First-principles data

Crystal & Symmetry & System & Method & Remark & Result & lab value \\
\hline
Ba$_2$FeNbO$_6$ & #123 & (001) in-plane biaxial strain of +2% & PBEsol & - & near-Fermi-level density of states (DOS, window half-width ≈ 0.2 eV) 0.275 states/eV per atom; spin polarisation in the vicinity of the Fermi level -35.86 %; largest atomic spin magnetic moment 3.376 μ_B; strain-induced change in total energy 9.180 meV per atom; avg. in-plane stress (+ = tension) 5.467 GPa & - \\
PdAuAg6 & P4/mmm & -3% uniaxial strain along [001] & PBEsol & - & calculated band gap 0.00 eV & - \\
rock salt ZnO & - & (110) in-plane biaxial strain of -1% & PBEsol & - & strain-induced change in total energy 2.249 meV per atom; avg. in-plane stress (+ = tension) -2.991 GPa & - \\
MgLa$_2$BiO$_6$ & #148 & - & PBE & - & near-Fermi-level density of states (DOS, window half-width ≈ 0.2 eV) 0.443 states/eV per atom & - \\
In$_6$AlAs$_4$Sb$_3$ & #160 & (0001) in-plane biaxial strain of +1% & PBE & - & strain-induced change in total energy 1.825 meV per atom; avg. in-plane stress (+ = tension) 0.913 GPa & - \\
CoNiSnS$_4$ & #8 & - & MACE-MPA-0 (machine-learned potential) & without LO-TO splitting & top zone-centre optical mode 370 cm⁻¹ & - \\
TiSiO$_4$ & #65 & uniaxial [001] strain of -1% & PBE & - & calculated minimum direct band gap 1.079 eV & - \\
sphalerite (ZnS) & - & - & PBE & - & V/N 20.1 A^3/atom & volume = 20.51 Å³/atom (diffraction) \\
Hf$_2$NbN$_3$ & #164 & keeping the Hf$_2$ZrN$_3$ lattice & revPBE & - & calculated band gap 0.00 eV & - \\
Sr$_2$MnO$_3$Cl & #129 & magnetic moments reversed on every other (100) plane & PBEsol & doubtful & near-Fermi-level density of states (DOS, window half-width ≈ 0.4 eV) 0.177 states/eV per atom & - \\
TiCr$_2$Ge$_6$ & #21 & (001) in-plane biaxial strain of -4.5% & r2SCAN & - & calculated band gap 0.00 eV & - \\
CaMn2As2O8 & R-3 & - & PBE+U & - & largest atomic spin magnetic moment 4.650 μ_B & - \\